DFT results

When Ca5Mg4Al (P4/mmm, No. 123) is calculated with LDA (remark: doubtful: it includes the strain energy of another functional's geometry), the formation energy per atom is -0.11 eV per atom.
We ran MS2 on HfAgSi2 (P4/nmm, No. 129) (remark: doubtful: it includes the strain energy of another functional's geometry) and found that its formation energy per atom is -0.22 eV per atom.
We ran PET-MAD-S 1.6+D3(BJ) (machine-learned potential) on K2TeI6 (R-3) and found that its formation energy per atom is -1.12 eV per atom.
We ran PBE0 on Cu2BiScSe4 (Amm2, No. 38) and found that its strong-absorption onset (α = 10 μm⁻¹) is 2.554 eV, its reflectance at 589 nm is 33.20 %, its 589 nm refractive index is 3.718, its imaginary part of the refractive index at 589 nm is 0.042, its 193 nm refractive index is 2.211 and its imaginary part of the refractive index at 193 nm is 2.268.
When CdSnO3 (R32) is calculated with PBEsol, the formation energy per atom is -1.48 eV per atom.
When LiMnAs (P4/nmm, No. 129) (ε_biax = +1% in the (100) plane) is calculated with rSCAN, the maximum atom-resolved spin moment is 3.911 Bohr magnetons. As measured, LiMnAs (P4/nmm) has an ordered moment of 3.72 μB (for Mn, at 1.6 K, by neutron diffraction, on a powder).
When K2FeRuO6 (R3m, No. 160) is calculated with r2SCAN, the unit cell dimension a is 5.222 angstrom, the c is 17.24 angstrom, the density is 4.052 g/cc, the avg. NN distance r_NN is 2.067 angstrom, the shortest bond length from Fe to its first coordination sphere is 1.876 angstrom and the distance from iron to the furthest atom in its first coordination sphere is 1.880 angstrom.
We ran revTPSS on TiTe3 (P4/mmm, No. 123) and found that its magnetic moment per atom is 0.52 μB/atom.
We ran AM05 on CuGaBr4 (I-4, No. 82) (remark: without LO-TO splitting) and found that its top zone-centre optical mode is 255 1/cm.
We ran HSE06 on NiCrSb2 (P6_3/mmc, No. 194) (remark: not the ground state) and found that its electronic density of states near the Fermi level (within about 0.2 eV) is 0.341 states/eV per atom, its spin polarization around the Fermi energy is 40.87 %, its G_H is 22.87 GPa, its polycrystalline Young's modulus (Hill) is 62.19 GPa, its single-crystal elastic constant C11 is 103.9 GPa and its single-crystal elastic constant C12 is 60.92 GPa.
We ran PBEsol on SrSn2Se3 (Immm, No. 71) (under uniaxial strain of +1.2% in the [010] direction) and found that its elastic strain energy is 1.407 meV per atom and its axial stress under uniaxial loading (tensile positive) is 1.455 GPa.
We ran HSE06 on MgGeF6 (P-31c, No. 163) and found that its theoretical E_gap is 8.51 eV.
When β-Co is calculated with WC, the electronic density of states near the Fermi level (within about 0.2 eV) is 1.138 states/eV per atom, the average v_F is 3.761 10⁵ m/s, the spin polarization around the Fermi energy is -72.44 % and the maximum atom-resolved spin moment is 1.635 Bohr magnetons. Experimentally, Co (cubic close-packed (fcc), nanocrystalline, Fm-3m) has an ordered moment of 1.8 μB (film, 21.6 nm, for Co, 300 K, SQUID magnetometry).
When Zn2VSe4 (I-4, No. 82) is calculated with MACE-MPA-0 (machine-learned potential), the formation energy per atom is -0.56 eV per atom.
When Os4FeGa5 (P4/mmm) (+1.6% biaxial strain in the (110) plane) is calculated with PBEsol+DMFT, the highest long-lived on-site d-electron moment in the paramagnetic (PM) phase is 1.033 Bohr magnetons, the largest instantaneous d-shell magnetic moment is 1.974 Bohr magnetons and the quasiparticle mass renormalization is 1.469.
We ran rSCAN on Ir3CuN (Pm-3m, No. 221) and found that its average volume per atom is 13.1 Å^3/atom.
When ordered MnIn0.5Ga0.5 (P4/mmm, No. 123) is calculated with PBEsol, the orbital magnetic moment μ_L of the most magnetic species is 0.018 Bohr magnetons.
When PdIn5 (P4/mmm, No. 123) (under uniaxial strain of +1.5% in the [110] direction) is calculated with WC, the electronic density of states near the Fermi level (within about 0.2 eV) is 0.380 states/eV per atom.
We ran r2SCAN+rVV10 on Nb3Mo2WC2N4 (Cm, No. 8) and found that its theoretical E_gap is 0.00 eV.
We ran AM05 on RbBrF2 (R-3m, No. 166) and found that its electron band mass is 1.14 m₀.
We ran HSE12s on V2RuIrRh8 (C2/m, No. 12) (under +2.4% shear between [100] and [010]) and found that its electronic density of states near the Fermi level (within about 0.4 eV) is 0.599 states/eV per atom.
We ran r2SCAN+D3(BJ) on RuO4 (C2/c, No. 15) (at 3 GPa) and found that its unit cell dimension a is 8.809 angstrom, its unit cell dimension b is 4.125 angstrom, its c is 7.957 angstrom, its density is 4.245 g/cc, its avg. NN distance r_NN is 1.686 angstrom and its shortest bond length from O to its first coordination sphere is 1.686 angstrom. Measurements on RuO4 (monoclinic, C2/c) at ambient pressure find a density of 3.29 g/cm³ (298 K).
When SrMoF6 (Fm-3m) is calculated with PBEsol+DMFT, the highest long-lived on-site d-electron moment in the paramagnetic (PM) phase is 1.851 Bohr magnetons and the largest instantaneous d-shell magnetic moment is 2.077 Bohr magnetons.
We ran SCAN on CTe2 (Pa-3, No. 205) (at 2 GPa) and found that its theoretical E_gap is 0.90 eV.
We ran SevenNet-0 (machine-learned potential) on Ir2Pt7 (P-31m, No. 162) and found that its bulk modulus B is 258 GPa.
We ran SevenNet-0 (machine-learned potential) on TiWMn4 (P-3m1, No. 164) and found that its G_H is 45.61 GPa, its polycrystalline Young's modulus (Hill) is 128.9 GPa, its single-crystal elastic constant C11 is 336.0 GPa, its single-crystal elastic constant C12 is 230.8 GPa, its single-crystal elastic constant C13 is 204.7 GPa and its single-crystal elastic constant C33 is 286.8 GPa.
When Ca3MoO6 (C2/m, No. 12) is calculated with PBEsol, the average volume per atom is 12.9 Å^3/atom.
We ran PBEsol on ScTaFeGe2 (C2/m) and found that its Θ_D (elastic) is 400.9 K.
When Ta5Pd2 (I4/mmm, No. 139) (under uniaxial strain of +3.6% in the [100] direction) is calculated with EAM (force field), the elastic strain energy is 7.046 meV per atom and the axial stress under uniaxial loading (tensile positive) is 3.757 GPa.
We ran rVV10 on Sn2SSe3 (Pmm2) and found that its electronic density of states near the Fermi level (within about 0.4 eV) is 0.218 states/eV per atom.
When LiHg2AlSe4 (I-4, No. 82) is calculated with TPSSh, the average volume per atom is 26.3 Å^3/atom.
When ordered Hg0.75Cd0.25S0.5Se0.5 (R-3m, No. 166) (at the lattice parameters of Pb3CdS2Se2) is calculated with r2SCAN, the electronic density of states near the Fermi level (within about 0.2 eV) is 0.530 states/eV per atom.